LDA predicts that the (100) surface of RuCoSi2 (space group P21) (9.1 Å film) (remark: doubtful: it includes the strain energy of another functional's geometry) has a surface energy σ of 2.8 J/m².
LDA gives $\mathrm{Al_{Sc}}^{0}$ in YScAlN$_{3}$ (space group P3m1) (24-atom cell) a mean outward relaxation of the nearest neighbours around the defect of -0.064 Å and a largest displacement of a host atom of 0.098 Å.
r2SCAN predicts that $\mathrm{S_{I}}$ in CsBa$_{2}$PI$_{2}$ (space group P$\bar{6}$m2) (1 in 8) has a net spin magnetisation per cell of 1.006 μ_B and a maximum site-projected spin moment of 0.246 μ_B.
PBEsol gives a neutral Al vacancy (site 4 of 8) in Ti3MoAl8 (space group Imm2) (24-atom cell, from the pure elements) a defect formation energy of 2.3 eV.
PBEsol gives a neutral Ga vacancy in spinel CdGa2O4 (space group Fd-3m) (28-atom cell) a mean outward relaxation of the nearest neighbours around the defect of 0.242 Å and a largest displacement of a host atom of 0.280 Å.
PBE+D3(BJ) predicts that a (110)-oriented surface of rock-salt LuS (space group Fm$\bar{3}$m) (11.3 Å film) has an E$_{vac}$ − E$_{F}$ of 3.1 eV.
SevenNet-l3i5+D3(BJ) (machine-learned potential) predicts that CsKSBr$_{3}$I$_{3}$ (space group R3m) has a compression modulus of 13 GPa.
HSE06@PBE gives a nanosheet of Sb$_{2}$Se$_{3}$ (space group Pnma) (1 layer) an ionization potential of 5.5 eV. As measured, Sb2Se3 (orthorhombic, Pbnm setting, Pnma) has an ionisation energy of 5.13 eV ((100) face, XPS valence band edge and secondary electron cut-off).
PET-OMat-S (machine-learned potential) predicts that Al$_{4}$Sb$_{3}$P (space group P$\bar{4}$3m) has a formation energy from the elements of -0.2 eV per atom.
PET-MAD-S 1.6+D3(BJ) (machine-learned potential) gives NaCl a volume of 21 A^3/atom. As measured, NaCl (Fm-3m) has a volume of 22.43 Å³/atom (diffraction).
PBE+D3(BJ) predicts that a nanosheet of Cu$_{2}$Bi$_{2}$Al$_{2}$S$_{3}$Cl$_{8}$ (space group P6$_{3}$/m) (1 layer) has a mean distance to the closest neighbouring atom of 2.234 Å, a thickness t measured between outermost atomic centres of 12.39 Å and a lattice constant a of 6.516 Å.
MACE-MPA-0 (machine-learned potential) predicts that HfMoCN (space group P3m1) has a compression modulus of 259 GPa.
PBEsol gives LiGaTe2 (space group R3m) a volume of 29 A^3/atom.
LDA gives a (110)-oriented surface of chalcopyrite AgInSe$_{2}$ (4.3 Å film) a theoretical lowest direct band-gap energy E$_{dir}$ of 1.877 eV. Measurements on bulk AgInSe2 (chalcopyrite, I-42d) find a band gap of 1.2 eV (298 K).
PBE+D3(BJ) predicts that a nanosheet of ReSTe (space group R3m) (1 layer) has a formation energy from the elements of 0.0 eV per atom.
PBEsol gives MoAl$_{12}$ (space group Im$\bar{3}$) a lattice constant a of 7.536 Å. In the lab, it shows a = 7.582 Å (cubic).
revPBE+D3(BJ) gives Mg substituting for Cu in LaCuOS (space group Cmme) (under +0.5% of biaxial strain in the (110) plane, 25% Mg) (remark: doubtful: the moment doesn't fit the electron count, so bands are partly filled on this k-mesh) a net spin magnetisation per cell of 0.651 μ_B and a maximum site-projected spin moment of 0.023 μ_B.
PBE predicts that $\mathrm{V_{H}}^{0}$ in H$_{4}$FeO$_{2}$Cl$_{2}$ (space group C2/m) (36-atom cell) has a net spin magnetisation per cell of 17 μ_B.
WC predicts that Fe7Co (space group Im-3m) has a total magnetic moment per atom of 2.3 Bohr magnetons per atom.
r2SCAN+D3(BJ) gives a nanosheet of Sn$_{2}$SSe$_{3}$ (space group P2$_{1}$/m) (1 layer) an ionization potential of 6.3 eV.
PBEsol predicts that $\mathrm{V_{O}}^{0}$ (site 4 of 4) in BaSrTi$_{2}$O$_{6}$ (space group P4mm) (30-atom cell) has a mean outward relaxation of the nearest neighbours around the defect of 0.100 Å and a largest displacement of a host atom of 0.175 Å.
r2SCAN predicts that AlInGa4P3As3 (space group P1) has a volume of 22 A^3/atom.
LDA gives the (100) surface of Ge3Si2C (space group Imm2) (7.3 Å film) (remark: doubtful: the average over energy may be far from the value at the Fermi level itself, and can even change the other way) a D(E) averaged from about 0.2 eV below to about 0.2 eV above E$_{F}$ of 0.166 states/eV per atom.
PBE predicts that $\mathrm{W_{V}}$ in VMoN$_{2}$ (space group P6$_{3}$/mmc) (1 in 8) has a D(E) averaged from about 0.4 eV below to about 0.4 eV above E$_{F}$ of 0.322 states/eV per atom.
PET-MAD-S 1.6 (machine-learned potential) predicts that a (11$\bar{2}$0)-oriented surface of KYS$_{2}$ (space group R$\bar{3}$m) (4.0 Å film) has a surface energy σ of 0.6 J/m².
LDA gives CdCuGeO4 (space group Pmc21) a maximum site-projected spin moment of 0.561 μ_B.
PBEsol predicts that a (110)-oriented surface of MgTa$_{2}$O$_{6}$ (space group Pmn2$_{1}$) (8.9 Å film) has a surface energy σ of 1.5 J/m².
SevenNet-l3i5+D3(BJ) (machine-learned potential) predicts that a (001)-oriented surface of beta-BeO (4.0 Å film) has a surface energy σ of 2.2 J/m².
TPSS gives $\mathrm{V_{O}}^{0}$ (site 8 of 14) in SiO$_{2}$ (space group Cm) (36-atom cell, O-rich) (remark: doubtful: it includes the strain energy of another functional's geometry) a defect formation energy of 5.2 eV.
SevenNet-0 (machine-learned potential) predicts that AlBAs2 (space group C2/m) has a formation energy from the elements of -0.1 eV per atom.
MACE-MPA-0 (machine-learned potential) gives GeHfO$_{4}$ (space group P2$_{1}$/m) a volume of 18 A^3/atom. When GeHfO4 (I41/a) is measured, the volume is 10.34 Å³/atom (diffraction).
r2SCAN+D3(BJ)-ATM gives MoSeTe (space group Pnma) a volume of 24 A^3/atom.